{"compound": "wurtzite AlAs", "space_group": "No. 186", "system": "+2.4% axial strain in the [0001] direction", "method": "RS-DDH", "calculated energy band gap [eV]": 2.15, "experiment": "unstrained AlAs (zincblende, F-43m): band gap = 2.15 eV (300 K, indirect, excitonic gap, photoluminescence)"}
{"compound": "AlIn3P2Sb2", "space_group": "No. 25", "method": "HSE12s", "calculated energy band gap [eV]": 0.76}
{"compound": "Ga2Mg3O6", "space_group": "No. 160", "system": "lattice parameters set to Mg3In2O6 values", "method": "HSE06 hybrid DFT", "calculated energy band gap [eV]": 3.03}
{"compound": "HgTe", "space_group": "No. 216", "system": "2 GPa", "method": "r2SCAN meta-GGA", "calculated energy band gap [eV]": 0.00, "experiment": "HgTe (F-43m) at ambient pressure: band gap = 0.0 eV (300 K)"}
{"compound": "As3Au4PSr4", "space_group": "No. 44", "method": "r2SCAN meta-GGA", "calculated energy band gap [eV]": 0.37}
{"compound": "Ti2MoAl", "space_group": "P42/mmc", "method": "HSEsol", "calculated energy band gap [eV]": 0.00}
{"compound": "Ge2O8SiSn", "space_group": "No. 65", "method": "DFT (PBEsol)", "calculated energy band gap [eV]": 1.78}
{"compound": "LaOs2Si2", "space_group": "I4/mmm", "system": "on the lattice of TbOs2Si2", "method": "DFT-LDA", "calculated energy band gap [eV]": 0.00}
{"compound": "SnSi3", "space_group": "P-4m2", "system": "at 0.5 GPa", "method": "PBE0", "calculated energy band gap [eV]": 1.43}
{"compound": "AsGa2In2P2Sb", "space_group": "No. 3", "method": "HSE06 hybrid DFT", "calculated energy band gap [eV]": 0.60}
{"compound": "C2NTi3", "space_group": "No. 139", "method": "r2SCAN+rVV10+SOC", "calculated energy band gap [eV]": 0.00}
{"compound": "C2Sc3Se2Y", "space_group": "No. 156", "system": "lattice parameters set to YSc3C2S2 values", "method": "HSE06 hybrid DFT", "calculated energy band gap [eV]": 0.00}
{"compound": "Br3ClF4Rb2Sc2", "space_group": "No. 107", "method": "HSE06 hybrid DFT", "calculated energy band gap [eV]": 5.19}
{"compound": "RbLiBr2", "space_group": "Immm", "system": "-0.75% uniaxial strain along [100]", "method": "HSE06 hybrid DFT", "calculated energy band gap [eV]": 5.45}
{"compound": "Li4SrAs2", "space_group": "R-3m", "system": "on the lattice of Li4SrP2", "method": "HSE06 hybrid DFT", "calculated energy band gap [eV]": 1.38}
{"compound": "AgAlTe2", "space_group": "No. 31", "method": "r2SCAN+SOC", "calculated energy band gap [eV]": 0.32, "experiment": "AgAlTe2 (chalcopyrite, I-42d): band gap = 2.35 eV"}
{"compound": "Ga5P2As2Sb", "space_group": "R3m", "system": "-0.5% biaxial strain in the (10-10) plane", "method": "PBEsol0+SOC", "calculated energy band gap [eV]": 1.03}
{"compound": "GaNbO6Sr2", "space_group": "No. 225", "method": "DFT-LDA", "calculated energy band gap [eV]": 3.30, "experiment": "GaNbO6Sr2 (I4/m): band gap = 3.8 eV (powder, diffuse reflectance)"}
{"compound": "Ga4MgSr", "space_group": "No. 187", "method": "HISS", "calculated energy band gap [eV]": 0.00}
{"compound": "Co4Ge4NbTa3", "space_group": "No. 215", "system": "-0.5% axial strain in the [110] direction", "method": "r2SCAN+rVV10", "calculated energy band gap [eV]": 1.37}
{"compound": "hcp Au", "space_group": "No. 194", "method": "OFR2", "calculated energy band gap [eV]": 0.00, "experiment": "Au (Fm-3m): band gap = 0 eV (a metal, no gap)"}
{"compound": "AuCa2Ga3", "space_group": "No. 8", "system": "[001] axis strained by -2.4%, remaining dimensions unchanged", "method": "HSE06 hybrid DFT", "calculated energy band gap [eV]": 0.00}
{"compound": "Au2CaGa2Sr", "space_group": "No. 164", "system": "+0.75% axial strain in the [1-100] direction", "method": "LAK", "calculated energy band gap [eV]": 0.00}
{"compound": "Ag5Ba2S6Y", "space_group": "No. 12", "system": "+1% (010) biaxial strain, out-of-plane dimension fixed", "method": "r2SCAN0", "calculated energy band gap [eV]": 3.02}